Simulation summary

Crystal; Space group; Functional; Remark; Heat of formation [eV atom⁻¹]; observed
L12 GaFe3; Pm-3m; PET-OMat-S (machine-learned potential); -; -0.12; -
Ga2InScO6; Cm; PBE; -; -2.11; -
ordered TiS1.75Se0.25; P3m1; rev-vdW-DF2; -; -1.43; -
Pd2Pt2GeSi; P-6m2; BLYP; doubtful: it includes the strain energy of another functional's geometry; -0.06; -
Cd6S3Se2Te; Cm; PET-OMat-S (machine-learned potential); -; -0.59; -
BaLa3As3S; P-6m2; PBE; -; -1.43; -
TaC; R3m; PBEsol; -; 0.30; TaC (Fm-3m): formation enthalpy = -35 kcal/mol (298 K)
B2 CuTi; -; LDA; -; -0.05; CuTi (P4/nmm): formation enthalpy = -22.25 kJ/mol (calorimetry)
InGaTe3; P63/mmc; SevenNet-0 (machine-learned potential); -; -0.20; -
Ba3HfTiO7; I4mm; MACE-MPA-0 (machine-learned potential); -; -3.27; -
Sn4Mn6DyGe2; P6/mmm; PBE; -; -0.21; -
Mg3CdZn4O8; Pm; PBEsol; -; -1.86; -